According to GFN1-xTB (tight binding), TaNbW2Se8 in P-6m2 has a volume per atom of 18.4 Å³/atom.
At the PET-OMAD-S (machine-learned potential) level, ZrCd2 in I4/mmm (+3% biaxial strain in the (001) plane) shows a volume per atom of 20.7 Å³/atom.
At the PBE+D3(BJ) level, Au2AgIn in P-6m2 shows a volume per atom of 21.5 Å³/atom.
At the PBEsol level, Sc3InN4 in R-3m (at 15 GPa) shows a volume per atom of 10.8 Å³/atom.
According to PBEsol, ordered SnS0.5Se0.5 in C2/m has a volume per atom of 24.9 Å³/atom.
At the PBE+D3(BJ) level, W3MoS4Se4 in P-6m2 shows a volume per atom of 18.6 Å³/atom.
At the PET-OMat-S (machine-learned potential) level, YLaAl2Si2 in Imm2 shows a volume per atom of 21.7 Å³/atom.
At the PET-OMAD-S (machine-learned potential) level, rutile-type IrO2 (-2% uniaxial strain parallel to [001]) shows a volume per atom of 10.5 Å³/atom. Experimentally, unstrained IrO2 (P42/mnm) has a volume of 10.68 Å³/atom (diffraction).
At the PBEsol level, Pb2Ge3C5 in C2 shows a volume per atom of 14.4 Å³/atom.
According to MACE-MPA-0 (machine-learned potential), PdNi3 in Cmmm (-3.6% (100) biaxial strain) has a volume per atom of 11.7 Å³/atom.
According to PBE, Nb3Te4 in P63/m (-1% uniaxial strain along [1-100]) has a volume per atom of 26.4 Å³/atom. Measurements on unstrained Nb3Te4 (P63/m) find a volume of 25.69 Å³/atom (diffraction).
At the r2SCAN level, Ba3PbHf2O9 in P4/mmm shows a volume per atom of 14.9 Å³/atom.
According to PET-OMat-S (machine-learned potential), PtNiSi2 in Pmc2_1 (-2% (010) biaxial strain) has a volume per atom of 13.4 Å³/atom.
According to PET-OMat-S (machine-learned potential), NiCr2S4 in Fd-3m has a volume per atom of 16.4 Å³/atom.
According to PET-MAD-S 1.6 (machine-learned potential), ordered Ta0.5Nb0.5P in Imm2 has a volume per atom of 15.9 Å³/atom.
According to PBEsol, GeSn2 in I-4m2 has a volume per atom of 30.8 Å³/atom.